DFT (PBEsol) gives CaMg₂WO₆ in R3, #146 a one-third of the trace of the high-frequency dielectric tensor of 4.158, a n∞ (orientational average) of 2.039 and a refractive index difference ne − no of -0.035.
DFT (PBEsol) gives FrK₃F₄ in Cmmm, #65 a bulk modulus of 29 GPa.
DFT (r2SCAN) gives K₂Na₂TiTe₄ in C222, #21 ((100) plane strained biaxially by +2%) a volume per atom of 42.1 Å^3/atom.
PET-MAD-S 1.6+D3(BJ) (machine-learned potential) gives Li₃TlI₄ in Cmmm, #65 a volume per atom of 30.4 Å^3/atom.
DFT (r2SCAN) gives HfZrMoRh in P4mm (at 3 GPa) a unit cell dimension a of 3.272 angstrom, a c lattice constant of 6.557 angstrom, a density of 11.09 g/cm3, an average distance from each atom to its closest neighbor of 2.829 angstrom, a shortest Zr–neighbor distance in the first coordination shell of 2.835 angstrom and a d_max from Zr to its first coordination shell of 2.852 angstrom.
DFT (PBEsol) gives pyrite-type GeN₂ in Pa3̄, #205 ((001) plane strained biaxially by +1.5%) (remark: without LO-TO splitting) a highest optical phonon frequency at Γ of 975 cm⁻¹.
HISS predicts that WNi₄ in I4/m, #87 has a volume per atom of 11.1 Å^3/atom. When it is measured, the volume is 11.67 Å³/atom (diffraction).
DFT (PBEsol) gives AuCl in I4₁/amd, #141 ((001) plane strained biaxially by +3%) a lowest optical-branch frequency at the BZ center (negative for an imaginary mode) of 27.46 cm⁻¹.